Task: estimate the LDA result for Ba₃HfZr₂Sb₆ [C2/m].
Answer: density of states within about 0.4 eV of the Fermi level 0.317 states/eV per atom

Q: What does r2SCAN give for Al₂AsBi [I4̄2d]?
A: The volume is 27.1 Å³ per atom.

Task: estimate the Stillinger-Weber (force field) result for Hg₃Zn₂Se₂Te₃ [Imm2].
Answer: lowest optical phonon at the zone centre (negative if imaginary) 32.56 cm⁻¹

Task: estimate the PBEsol result for L21 MnFe₂Si (ε_biax = +1% in the (001) plane).
Answer: density 7.659 g/cm³, mean distance to the nearest neighbour 2.394 Å, shortest distance from Mn to its first shell of neighbours 2.394 Å, longest distance from Mn to its first shell of neighbours 2.394 Å and strain normal to the (001) plane -1.668 %

Q: What does r2SCAN0 give for LaAlSe₂ [Cm] (P = 3 GPa) (remark: doubtful)?
A: The calculated band gap is 1.58 eV.

Task: estimate the r2SCAN+D3(BJ) result for TaI₃Br [C2/m].
Answer: mean distance from the I site to its first shell of neighbours 2.805 Å

Q: What does HSE06 give for CsH3Cu2S2O10 [C2/m] (remark: doubtful: the k-points may have missed a band edge, or a crossing of bands)?
A: The calculated band gap is 0.18 eV.

Q: What does HLE17 give for Ag₂VPO₆ [C2/m] (ε_biax = +2% in the (100) plane)?
A: The calculated band gap is 1.95 eV.

Q: What does r2SCAN+D3(BJ) give for C₈H₆O₂ [P2₁/c]?
A: The lowest optical phonon at the zone centre (negative if imaginary) is 42.90 cm⁻¹.

Task: estimate the r2SCAN result for TlRuCrO₆ [P312] (remark: doubtful: the cells may be in different spin or electronic states, so their differences needn't come from the stated change).
Answer: density of states within about 0.2 eV of the Fermi level 0.516 states/eV per atom and spin polarisation near the Fermi level 81.83 %

Q: What does LDA give for Sb₄Te₃ [R3̄m]?
A: The volume is 30.3 Å³ per atom.

Q: What does PBEsol give for Y₂Pt₃PdZn₂ [P3m1]?
A: The density of states within about 0.2 eV of the Fermi level is 0.393 states/eV per atom, the shear modulus (Hill average) is 47.24 GPa, the Young's modulus (Hill average) is 126.8 GPa, the elastic constant C11 is 204.9 GPa, the elastic constant C12 is 117.9 GPa and the elastic constant C13 is 91.90 GPa.

Q: What does PET-OMat-S (machine-learned potential) give for Ta₂Ir₅Mn [Amm2] (remark: without LO-TO splitting)?
A: The top optical phonon is 229 cm⁻¹.

Q: What does PBEsol give for Zr₅BSn₃ [P6₃/mcm] (+1% uniaxial deformation along [11̄00])?
A: The density of states within about 0.4 eV of the Fermi level is 0.590 states/eV per atom, the energy relative to the unstrained cell is 1.211 meV/atom and the uniaxial stress, positive in tension is 2.053 GPa.

Task: estimate the M06-SX result for tetradymite (Bi₂Te₂S) [R3̄m].
Answer: calculated smallest direct gap 0.834 eV
Measurements on it find a band gap of 0.22 eV (polycrystal, from the Seebeck coefficient against temperature).

Task: estimate the PET-OMAD-S (machine-learned potential) result for RbAlSbH [P6₃mc].
Answer: bulk modulus 27 GPa